formula  symmetry  system  functional  remark  result  measured
TaNbAsP  Pmm2, No. 25  -0.75% biaxial strain in the (001) plane  DFT-r2SCAN  -  energy relative to the unstrained cell 2.349 meV/atom; mean in-plane stress, positive in tension -2.831 GPa  -
Ba₂SnTiO₆  Pmm2, No. 25  -  DFT-HSE06  -  theoretical smallest direct gap 3.781 eV  -
cubic CsPbF₃  -  at 2 GPa  DFT-PBE  -  volume 22 Å³ per atom  CsPbF3 (Pm-3m) at ambient pressure: volume 21.77 Å³/atom (diffraction)
LaY₂LuO₆  P3m1, No. 156  +3% uniaxial strain along [0001]  SevenNet-0+D3(BJ) (machine-learned potential)  -  energy relative to the unstrained cell 4.064 meV/atom; uniaxial stress, positive in tension 3.124 GPa  -
NaCl-type SnSe  -  -  SCAN  -  bulk modulus 54 GPa  SnSe (alpha-SnSe, GeS type, orthorhombic Pnma): bulk modulus 31.1 GPa (synchrotron powder XRD in DAC)
Ti₄AlGeC₂  P6̄m2, No. 187  -  PET-OMat-S (machine-learned potential)  -  elastic constant C44 110.6 GPa  -
LuTaS₂Se₂  -  isolated sheet, -0.5% biaxial strain in its plane  rSCAN  -  density of states within about 0.2 eV of the Fermi level 0.106 states/eV per atom  -
Ge₂SSe  Pmn2₁, No. 31  -  rev-vdW-DF2  -  electron effective mass 0.27 electron masses  -
ScCu₂InO₄  P3̄m1, No. 164  +2% uniaxial strain along [1-100]  PW91  doubtful  hole mass (harmonic mean over directions) 2.184 m_e  -
scheelite-type YCrO₄  -  -2% biaxial strain in the (001) plane  DFT-PBE  -  strain normal to the (001) plane 2.063 %  -
KCu₃O₂  R3̄m, No. 166  -  SevenNet-l3i5 (machine-learned potential)  -  formation energy -0.6 eV per atom  -
beta-V₂N  P3̄1m, No. 162  -  DFT-PBEsol  -  formation energy -1.1 eV per atom  formation enthalpy -264.5 kJ/mol (298 K)